PBE predicts that rocksalt LiI has an average electronic part of the relative permittivity of 4.128, a mean long-wavelength refractive index of 2.032 and an optical anisotropy Δn (ne − no) of 0.000. As measured, LiI (Fm-3m) has an electronic permittivity of 3.8 (tabulated) and a refractive index of 1.96 (NaCl type, single crystal, at 470 nm).

BLYP predicts that rhombohedral B₂CS in R3m, #160 has a theoretical maximum bandgap in the neighbourhood of the Fermi energy of 1.169 eV and a theoretical highest occupied to lowest unoccupied eigenvalue gap of 1.169 eV.

PET-OMat-S (machine-learned potential) predicts that O'3-NaNiO₂ has a V/N of 10 Å3/atom. Experimentally, NaNiO2 (C2/m) has a volume of 9.98 Å³/atom (diffraction).

LDA predicts that the alpha-quartz SiO₂ (0001) surface in P3₁21, #152 (10.9 Å film) has an ionization potential (IP) of 8.6 eV. Experimentally, SiO2 (amorphous) has an ionisation energy of 9.4 eV.

PW91 gives the (100) surface of ZrTiO4 in I-4m2 (9.7 Å film) a CBM depth below vacuum of 4.0 eV.

LDA gives monoclinic MgCdCaO₃ in C2/m, #12 (remark: doubtful) a harmonic average of the effective mass of holes over crystal directions of 2.549 m₀.

PBE predicts that Cd_Te⁰ (next to 3 Cd and 3 Sn) in rhombohedral CdSnTe₃ in R3m, #160 (35-atom cell, from the pure elements) (remark: doubtful) has an E_f of 0.4 eV.

r2SCAN predicts that a (100) film of LaCoSi (about 8 Å thick (on the ordered crystal's own axes)) has a theoretical E_gap of 0.0 eV.

rev-vdW-DF2 gives a 2D sheet of trigonal Sc₂Ge₂S₅ in P3̄m1, #164 (2 layers) a CBM depth below vacuum of 5.2 eV.

MACE-MPA-0 (machine-learned potential) predicts that hexagonal WSiC₂ in P6₃mc, #186 has a bulk modulus K of 158 GPa.

PBE+D3(BJ) predicts that a 2D sheet of rhombohedral SnZnSe₂ in R3m, #160 (1 layer) has a theoretical E_gap of 1.3 eV.

PBEsol predicts that S_N (next to 6 Zr) in trigonal ZrTiVN₃ in P3̄m1, #164 (5.56% S) has a N(E) within ~0.4 eV of EF of 0.544 states/eV per atom.